DFT-HSE06 gives BaLa₄Si₃O₁₃ [P3̄] a computed least direct gap of 6.53 eV.
DFT-r2SCAN predicts that Tc₃O₈ [Cmmm] (remark: the magnetic order is undecided) has a net magnetic moment of 0.00 μB/atom.
DFT-r2SCAN gives Hf₃TaPbBi₃ [R3] a bulk modulus of 109 GPa.
r2SCAN+rVV10 gives NaW₃Te₃ [P6₃/m] a net magnetic moment of 0.00 μB/atom.
DFT-r2SCAN gives MgZnBr₄ [P2/m] a shear modulus of 9 GPa and a Young's modulus of 22 GPa.
a Pourbaix diagram (r2SCAN, with tabulated energies of ions and oxides) gives LaTcO₅ [I4₁/amd] (pH: 7) a driving force to decompose in water at pH 7 and 1.23 V of 0.23 eV per atom, a share of its atoms other than O and H that dissolve or leave as gas at pH 7 and 1.23 V of 100 % and a volume of the solids with oxygen that it turns into at pH 7 and 1.23 V, over its own of 0.0.
DFT-r2SCAN gives Ni5Si3 [Pbam] a computed band gap of 0.00 eV.
DFT-r2SCAN gives Zr₂BeBN [P6₃/mmc] a volume of 11.7 Å³/atom.